Computed values

silver indium gallium oxide (Ag2InGaO4) (P2/m, monoclinic) by DFT-PBEsol -> lowest zone-centre optic mode frequency (negative when imaginary) 70.69 cm-1
C2Hf2NTa (P-3m1, trigonal) by MACE-MPA-0 (machine-learned potential) -> lowest zone-centre optic mode frequency (negative when imaginary) 93.42 cm-1
anatase-type O2Zr by SevenNet-0 (machine-learned potential) -> V/N 14.9 Å³ per atom; vs observed: O2Zr (P21/c): volume = 11.70 Å³/atom (diffraction)
β-N4Si3 by GFN1-xTB (tight binding) -> V/N 11.3 Å³ per atom; vs observed: volume = 10.40 Å³/atom (295 K, diffraction)
AgPtCu intermetallic (P3m1, trigonal) by EAM (force field) -> bulk modulus B0 147 GPa
Br2Cl3Cs2IPb2 (Pmm2, orthorhombic), (001) in-plane biaxial strain of -1% by PBEsol0 -> calculated E_gap 3.01 eV
BC2N (P222_1, orthorhombic), (010) in-plane biaxial strain of -0.8% by DFT-r2SCAN -> ⟨ε∞⟩ 5.466
h-BN (P63/mmc), -2% uniaxial strain along [11-20] by GFN1-xTB (tight binding) -> V/N 9.1 Å³ per atom; vs observed: unstrained BN (P63/mmc): volume = 9.04 Å³/atom (diffraction)
Cr2SbTe (P-6m2, hexagonal) by DFT (LDA) -> net magnetic moment μ 1.63 Bohr magnetons per atom
VHfSSe3 (P3m1) by RPBE -> DOS within ~0.2 eV of EF 0.318 states/eV per atom, spin polarization near EF 67.24 %, largest local magnetic moment (spin contribution) 1.181 μ_B
indium aluminum arsenide (In3Al2As5) (Cm, monoclinic) by MACE-MPA-0+D3(BJ) (machine-learned potential) -> lowest zone-centre optic mode frequency (negative when imaginary) 49.28 cm-1
copper cadmium oxide (CuCdO2) (P4/nmm, tetragonal), lattice fixed to that of CuZnO2 by DFT-PBE -> calculated E_gap 0.00 eV